HSE06@PBE gives the (11-20) surface of Ca3SSe2 (P-6m2) (4.1 Å film) an electron affinity of 2.44 eV.

DFT-LDA gives Zr3NbMoWN6 (Cm) (remark: doubtful: it includes the strain energy of another functional's geometry) a heat of formation of -1.35 eV/atom.

DFT-LDA gives the neutral Si vacancy (site 1 of 2) in ordered Ge$_{0.5}$Si$_{2.5}$N$_{4}$ (I$\bar{4}$) (56 atoms per supercell) a net spin magnetic moment per cell of 4 μ_B and a largest on-site spin moment of 0.413 μ_B.

GGA-PBEsol predicts that S substituting for Br in a sheet of InBiPBr (under +2% of biaxial strain in its plane, 25% S) has an out-of-plane distance between the outermost atoms of 4.803 Å, a doped-site bond distance d$_{avg}$, averaged over the 3 nearest neighbours of 2.589 Å and a relative change in area per atom of 0.000 %.

GGA-PBEsol predicts that Sn substituting for In (site 1 of 5) in In5BN4P2 (P3m1) (1 in 15) has a ΔE$_{sub}$ of 0.66 eV.

PBE+D3 gives a sheet of BiSb3Te6 an ionization potential (IP) of 5.05 eV.

PET-OMat-S (machine-learned potential) predicts that calcium metavanadate(010) (C2/m) (7.3 Å thick film) has a specific surface energy of 0.46 J/m².

vdW-DF-C09 predicts that LaY(11$\bar{2}$0) (P$\bar{6}$m2) (7.1 Å thick film) (remark: doubtful: it includes the strain energy of another functional's geometry) has a specific surface energy of 1.20 J/m².

SevenNet-l3i5 (machine-learned potential) predicts that TiVO$_{4}$(100) (P$\bar{4}$2$_{1}$m) (9.1 Å thick film) has a specific surface energy of 0.66 J/m².

GGA-PBEsol predicts that a (11$\bar{2}$0)-oriented film of ZnSiCS (around 8 Å in thickness, indices relative to the ordered structure's axes) has a computed bandgap energy of 0.75 eV.

GGA-PBEsol predicts that N on the S site (site 4 of 4) in 8H-zinc sulfide (x_N = 4.17%) (remark: doubtful) has a net spin magnetic moment per cell of 0.378 μ_B and a largest on-site spin moment of 0.059 μ_B.

WC gives c-silicon(001) (5.4-Å-thick slab passivated with hydrogen) an electron affinity of 3.46 eV.

GGA-PBEsol predicts that a (100)-oriented film of Fe$_{4}$Ni (slab thickness ca. 12 Å, Miller indices {211} in the underlying cubic lattice, Ru substitution at the outermost Fe positions) has a near-Fermi-level density of states (DOS, window half-width ≈ 0.2 eV) of 1.410 states/eV per atom, an electron spin polarization in an energy window around E$_{F}$ of -1.01 % and a largest on-site spin moment of 2.408 μ_B.

DFT-LDA gives tin dioxide(100) (I$\bar{4}$) (10.0 Å thick film) an electron affinity of 6.53 eV. As measured, SnO2 (P42/mnm) has an electron affinity of 4.8 eV.

r2SCAN meta-GGA predicts that B substituting for C in otavite (CdCO3) (R-3c) (25% B) has a computed largest gap near E$_{F}$ of 2.942 eV and a computed HOMO-LUMO gap of 0.000 eV.

SevenNet-0+D3(BJ) (machine-learned potential) predicts that a two-dimensional crystal of Al$_{2}$PCl (Pmn2$_{1}$) (1L) has a cleaving energy of 0.14 J/m².

MACE-MPA-0 (machine-learned potential) gives ordered GaP$_{0.8}$As$_{0.2}$ (R3m) a bulk modulus B$_{0}$ of 79 GPa.

SevenNet-0+D3(BJ) (machine-learned potential) predicts that a two-dimensional crystal of Bi$_{2}$AsSbSe$_{3}$Te$_{3}$ has a heat of formation of -0.14 eV/atom.

GGA-PBE gives Sr$_{2}$MgH$_{6}$(10$\bar{1}$0) (P$\bar{3}$m1) (18.7 Å thick film) an ionization potential (IP) of 2.79 eV.

r2SCAN meta-GGA predicts that ordered Ga$_{0.5}$Al$_{0.5}$As$_{0.5}$Sb$_{0.5}$(11$\bar{2}$0) (P3m1) (4.2 Å thick film) has a specific surface energy of 0.51 J/m².

r2SCAN+D3(BJ) predicts that a sheet of 4H-CdI2 (P63mc) (3 layers) has an electron affinity of 3.85 eV.

Stillinger-Weber (force field) gives ordered Zn$_{0.75}$Cd$_{0.25}$Te$_{0.5}$Se$_{0.5}$ (Fmm2) a G$_{Hill}$ of 28.71 GPa, a VRH Young's modulus of 74.97 GPa, a max. Γ phonon freq. (computed cell) of 307.0 cm-1, an E$_{mix}$ (ref. Cd$_{2}$TeSe and Zn$_{2}$TeSe, both P$\bar{4}$m2) of 7.150 meV/atom, a Poisson's ratio (Voigt–Reuss–Hill average) of 0.305 and a polycrystalline longitudinal sound velocity of 4.285 km s⁻¹.

HSE06@PBE predicts that α-quartz silica(0001) (5.5 Å thick film) has a computed minimum direct band gap of 5.543 eV. As measured, bulk SiO2 (P42/mnm) has an optical gap of 8.75 eV (single crystal, 290 K, optical absorption threshold).

PET-MAD-S 1.6 (machine-learned potential) gives the (11-20) surface of MoWN2 (P-6m2) (5.7 Å film) a specific surface energy of 2.05 J/m².